PBE+D3(BJ) run on Bi4Sb2Te9 [#12], nanosheet, 2 layers thick finished: calculated band gap = 0.5 eV
revPBE run on zincblende ZnSe(110) [#216], 9.8 Å slab (remark: doubtful: it includes the strain energy of another functional's geometry) finished: surface energy = 0.2 J/m^2 [measured: surface energy = 0.6 J/m² ((110) face, fracture energy, fracture experiments)]
DFT-PBE run on HgAlInS2Se2 [C2], neutral In vacancy, 35-atom cell finished: total spin moment per cell = 1 Bohr magnetons, largest local magnetic moment (spin contribution) = 0.259 Bohr magnetons
PBE+D3(BJ) run on TaMoS4 [#187], neutral Ta vacancy, cell size N_atoms = 24 finished: average displacement of first-nearest-neighbor atoms away from the defect site = 0.021 Å, largest host-atom relaxation distance = 0.069 Å
DFT-PBE run on FeCoB2 [Pmn21], (100) surface, 4.5 Å film finished: magnetization M = 0.4 μB per atom
DFT-PBE run on trigonal Te(0001), 9.9 Å slab finished: surface energy = 0.3 J/m^2
WC run on 1T-TaS2 [#164] finished: density of states within about 0.2 eV of the Fermi energy = 0.469 states/eV per atom, average vF = 5.566 10⁵ m/s
DFT-PBEsol run on B2 VFe(110), 16.1 Å slab finished: avg. NN distance rNN = 2.415 Å, film thickness measured between the outermost atomic centers = 14.17 Å, minimum atomic pair distance r_min = 2.282 Å
DFT-PBEsol run on SnSe2 [I41/amd], Bi substituting for Sn, 1 in 8 finished: calculated HOMO-LUMO energy gap ΔEHL = 0.000 eV
DFT-HSE06 run on HfWO4 [P21], (001) surface, 10.3 Å film finished: ionization potential (IP) = 2.8 eV
HSE06@PBE run on Pb2SSe [#166], neutral S vacancy, cell size N_atoms = 28 finished: calculated width of the largest electronic gap close to EF = 0.602 eV, calculated HOMO-LUMO energy gap ΔEHL = 0.602 eV [measured: undoped PbS0.5Se0.5 (alloy, Fm-3m): band gap = 0.33 eV (300 K)]
DFT-PBE run on CdZnSe2 [#26], neutral Cd self-interstitial, 32-atom supercell, referenced to the pure elements (remark: doubtful) finished: E_form = 1.9 eV
MACE-MPA-0 (machine-learned potential) run on CuInSnGeO6 [#146] finished: incompressibility = 125 GPa
DFT-PBEsol run on CaNiZnP2 [I-4m2], Fe substituting for Ni, 1 in 5 finished: energy of substitution = 0.3 eV
optB88-vdW run on Hf3ZrN4Cl4 [#8], nanosheet, 1-layer-thick film finished: ionization potential (IP) = 7.0 eV
DFT (LDA) run on Hg2ZnSeTe2(100) [#119], 9.0 Å slab finished: ionization potential (IP) = 5.4 eV